DFT results

rhodium gallium germanide Rh2Ga2Ge [P-3m1] by r2SCAN meta-GGA -> unit-cell edge length a 4.134 Å, lattice parameter c 5.236 Å, density ρ 8.955 g/cm³, average nearest-neighbor distance 2.514 Å
intermetallic HfRhPtAu [Pmmm] by HSE06 hybrid DFT -> lowest Γ-point phonon frequency excluding acoustic modes (imaginary reported as negative) 97.22 cm⁻¹
Sc2AsBi [P63/mmc], pressure: 1.5 GPa by r2SCAN meta-GGA -> mean atomic volume 23.3 Å³/atom
cadmium aluminum indium sulfide CdAlInS4 [I-4] by r2SCAN meta-GGA -> me* 0.28 mₑ
diamond-cubic Ge [Fd-3m] by DFT-LDA -> mean atomic volume 21.8 Å³/atom [measured: volume 22.64 Å³/atom (298 K, diffraction)]
chalcopyrite AgInSe2 [I-42d], -4.5% uniaxial strain along [110], other dimensions held by r2SCAN+D4 -> calculated lowest direct bandgap 0.476 eV [measured: unstrained AgInSe2 (chalcopyrite, I-42d): band gap 1.24 eV (300 K)]
hafnium molybdenum nitride Hf3MoN [Pm-3m] by DFT (PBEsol) (remark: without LO-TO splitting) -> highest phonon wavenumber at q = 0 (without LO–TO splitting) 573 cm⁻¹
SrCaSc2Sb2O2 [Pmm2] by MACE-MPA-0 (machine-learned potential) -> lowest Γ-point phonon frequency excluding acoustic modes (imaginary reported as negative) 67.87 cm⁻¹
magnesium indium sulfide MgIn2S4 [I-42m], at the lattice parameters of MgIn2Se4 by DFT (PBEsol) (remark: without LO-TO splitting) -> highest phonon wavenumber at q = 0 (without LO–TO splitting) 307 cm⁻¹
niobium nickel germanide NbNiGe [I4/mmm] by vdW-DF-cx (remark: doubtful: it includes the strain energy of another functional's geometry) -> structural energy difference relative to the P4/nmm form -0.12 meV/atom
Ga4Al [C2/m] by PET-MAD-S 1.6 (machine-learned potential) -> mean atomic volume 17.1 Å³/atom
lanthanum silver silicide LaAgSi [I41md] by DFT-LDA -> DOS near EF (about ±0.2 eV) 0.792 states/eV per atom
lithium silver aluminum sulfide LiAgAl2S4 [I-4], at the lattice parameters of LiAgAl2Se4 by r2SCAN meta-GGA -> lowest Γ-point phonon frequency excluding acoustic modes (imaginary reported as negative) 51.95 cm⁻¹
HfSn2S4Se2 [P-3m1] by PET-OMat-S+D3(BJ) (machine-learned potential) -> formation energy -0.86 eV per atom
Al3PBi2 [P3m1] by SevenNet-l3i5 (machine-learned potential) (remark: without LO-TO splitting) -> highest phonon wavenumber at q = 0 (without LO–TO splitting) 351 cm⁻¹
CdGa2Te4 [R-3m] by HSE06+D3(BJ) (remark: doubtful) -> calculated band gap 0.34 eV
γ′-GaSe, pressure: 3 GPa by r2SCAN0 -> calculated band gap 2.43 eV [measured: GaSe (P-6m2) at ambient pressure: band gap 2.0 eV (300 K)]
Pb2ZnSSe2 [P-3m1], at the lattice parameters of Pb2SnSSe2 by r2SCAN meta-GGA (remark: without LO-TO splitting) -> highest phonon wavenumber at q = 0 (without LO–TO splitting) 189 cm⁻¹
Li2BaCaAs2 [P-3m1] by r2SCAN+SOC -> me* 0.46 mₑ
Si2GeGa [Cm] by LAK -> DOS near EF (about ±0.2 eV) 0.221 states/eV per atom
CoSi2Al6 [P-62m] by SCAN -> mean atomic volume 15.0 Å³/atom
YIn2BiSeS3 [Pm] by r2SCAN meta-GGA -> density ρ 5.208 g/cm³, average nearest-neighbor distance 2.809 Å, unit-cell edge length a 7.075 Å, length of lattice vector b 4.057 Å, lattice parameter c 8.142 Å, angle β between the conventional lattice vectors a and c 106.6 degrees
monoclinic Y2O3 [C2/m], +3.38% shear strain between [100] and [010] by DFT (PBEsol) (remark: without LO-TO splitting) -> highest phonon wavenumber at q = 0 (without LO–TO splitting) 605 cm⁻¹ [measured: unstrained Y2O3 (Ia-3): highest zone-centre phonon 592 cm⁻¹ (powder, Raman)]
Cu2ZnSiSTe3 [Cm] by LAK (remark: doubtful: it includes the strain energy of another functional's geometry) -> formation energy -0.33 eV per atom
Ge4Si [I4/mmm] by DFT-LDA -> DOS near EF (about ±0.2 eV) 0.381 states/eV per atom
niobium tantalum vanadium carbide NbTa2VC2 [Pm] by rev-vdW-DF2 (remark: doubtful: it includes the strain energy of another functional's geometry) -> formation energy -0.54 eV per atom
BiTeH [P-1] by r2SCAN+rVV10 -> formation energy -0.05 eV per atom
TiTe2 [P63mc], +4.5% biaxial strain in the (0001) plane, other dimensions held by rVV10 -> DOS near EF (about ±0.2 eV) 0.609 states/eV per atom, E_strained − E_unstrained 29.77 meV/atom, average in-plane stress (σxx + σyy)/2 (tensile > 0) 3.421 GPa
SiSeS [P21] by r2SCAN+D4 -> mean atomic volume 25.0 Å³/atom
Na2TiTeO6 [Fm-3m] by DFT (PBEsol) -> median optical transition energy 5.639 eV, Poisson's ratio (Voigt–Reuss–Hill average) 0.238, aggregate compressional wave velocity VP 8.316 km/s, polycrystalline transverse sound velocity 4.873 km/s, elastic-constant Debye temperature TD 714.8 K
intermetallic Zr8In [I4/mmm] by PET-OMat-S (machine-learned potential) -> B0 85 GPa
strontium zinc gallium silicide SrZn2GaSi [I4mm] by OFR2 (remark: doubtful: it includes the strain energy of another functional's geometry) -> formation energy -0.39 eV per atom